Simulation summary

Al2CS in R3m (+1% uniaxial strain along [11-20]) was studied in DFT-LDA (remark: without LO-TO splitting), where its maximum zone-center phonon frequency (no LO-TO splitting) equals 749 cm-1.
Li2O in Pn-3m was studied in PBEsol+SOC (remark: without LO-TO splitting), where its maximum zone-center phonon frequency (no LO-TO splitting) equals 740 cm-1. Experimentally, Li2O (antifluorite, Fm-3m) has a highest zone-centre phonon of 520 cm⁻¹ (powder, Raman spectroscopy).
Within MACE-MPA-0 (machine-learned potential), Pb2TiZrO6 in Fm-3m (remark: without LO-TO splitting) is found to have a maximum zone-center phonon frequency (no LO-TO splitting) of 780 cm-1.
Within SevenNet-0 (machine-learned potential), PbSi3 in R3m (at the lattice parameters of SnSi3) (remark: without LO-TO splitting) is found to have a maximum zone-center phonon frequency (no LO-TO splitting) of 479 cm-1.
Within DFT-LDA, SnBiSbTe4 in R3m (remark: without LO-TO splitting) is found to have a maximum zone-center phonon frequency (no LO-TO splitting) of 160 cm-1.
TaSi2 in I4/mmm was studied in DFT (PBE) (remark: without LO-TO splitting), where its maximum zone-center phonon frequency (no LO-TO splitting) equals 338 cm-1.
Within PET-OMat-S+D3(BJ) (machine-learned potential), tetragonal perovskite PbTiO3 (uniaxial strain ∥ [110]: -1.6%) (remark: without LO-TO splitting) is found to have a maximum zone-center phonon frequency (no LO-TO splitting) of 704 cm-1. Measurements on unstrained PbTiO3 (tetragonal perovskite, P4mm) find a highest zone-centre phonon of 626.8 cm⁻¹ (ceramic, 300 K, unpolarised Raman).
Within MACE-MPA-0 (machine-learned potential), Hf3Al5 in Pmmm (remark: without LO-TO splitting) is found to have a maximum zone-center phonon frequency (no LO-TO splitting) of 323 cm-1.
Within r2SCAN meta-GGA, CdZnSe2 in P3m1 (at 6 GPa) (remark: without LO-TO splitting) is found to have a maximum zone-center phonon frequency (no LO-TO splitting) of 240 cm-1.
Within MACE-MPA-0 (machine-learned potential), HfMo5N6 in P-31m (remark: without LO-TO splitting) is found to have a maximum zone-center phonon frequency (no LO-TO splitting) of 623 cm-1.
Within PET-MAD-S 1.6 (machine-learned potential), a 2D form of SbVC2 (remark: without LO-TO splitting) is found to have a maximum zone-center phonon frequency (no LO-TO splitting) of 747 cm-1.
Within SevenNet-0+D3(BJ) (machine-learned potential), ScPb2TaO6 in Amm2 (remark: without LO-TO splitting) is found to have a maximum zone-center phonon frequency (no LO-TO splitting) of 740 cm-1. In experiments on ScPb2TaO6 (Fm-3m), the highest zone-centre phonon is 823 cm⁻¹ (single crystal, Raman scattering).